First-principles data

PET-OMat-S (machine-learned potential) run on HgZn2SeTe2 (#119) finished: bulk modulus B0 = 42 GPa
PBE run on Li2HfWO6 (R3) finished: bulk modulus B0 = 120 GPa
PBE run on MgZnIn4O8 (F-43m) finished: bulk modulus B0 = 133 GPa
MACE-MPA-0 (machine-learned potential) run on SmTiO2S (#123) finished: bulk modulus B0 = 148 GPa
SevenNet-l3i5 (machine-learned potential) run on Cd3InAlO6 (#160) finished: bulk modulus B0 = 127 GPa
PET-MAD-S 1.6 (machine-learned potential) run on Sr2Hg4CdIn (#166) finished: bulk modulus B0 = 39 GPa
MACE-MPA-0 (machine-learned potential) run on Pd3Ru3GeSi2 (#174) finished: bulk modulus B0 = 186 GPa
PET-OMat-S (machine-learned potential) run on Re2AuGa (#123) finished: bulk modulus B0 = 227 GPa
PBE run on TiCo2Be (#225) finished: bulk modulus B0 = 191 GPa
SCAN run on rock-salt ZrN (Fm-3m) finished: bulk modulus B0 = 266 GPa [measured: bulk modulus 248 GPa]
PBEsol run on Mn (#229) finished: bulk modulus B0 = 254 GPa [measured: Mn (α, I-43m): bulk modulus 120 GPa]
r²SCAN+rVV10 run on In2SeS (#164) finished: bulk modulus B0 = 30 GPa
GFN1-xTB (tight binding) run on PdNi3Si4 (Pm) (remark: doubtful: it relaxed to a cell whose proportions differ from the given one's by over 8%) finished: bulk modulus B0 = 101 GPa
CHGNet 0.3.0 (machine-learned potential) run on SiSn (#225) finished: bulk modulus B0 = 32 GPa
PET-MAD-S 1.6 (machine-learned potential) run on Al5P4As (R3m) finished: bulk modulus B0 = 77 GPa
optB88-vdW run on SnGe3S4 (#6) finished: bulk modulus B0 = 25 GPa
r2SCAN run on Hf4CN3 (#221) finished: bulk modulus B0 = 283 GPa
MACE-MPA-0 (machine-learned potential) run on Na2NbBiO6 (#148) finished: bulk modulus B0 = 118 GPa
PBE run on ZnO (#216) finished: bulk modulus B0 = 130 GPa [measured: ZnO (hexagonal, P63mc): bulk modulus 143 GPa (293 K, polycrystal average from single-crystal data)]
PET-OMat-S (machine-learned potential) run on InY2AlN4 (#156) finished: bulk modulus B0 = 117 GPa
PBEsol run on YAlO3 (#74) finished: bulk modulus B0 = 200 GPa [measured: YAlO3 (Pnma): bulk modulus 192 GPa (isothermal equation of state from diffraction to 8.8 GPa)]
MACE-MPA-0 (machine-learned potential) run on W4Nb3 (#12) finished: bulk modulus B0 = 289 GPa
PET-OMAD-S (machine-learned potential) run on MoZrCN (#123), on the lattice of HfZrCN finished: bulk modulus B0 = 197 GPa
RPBE run on SnZrO3 (#221) finished: bulk modulus B0 = 147 GPa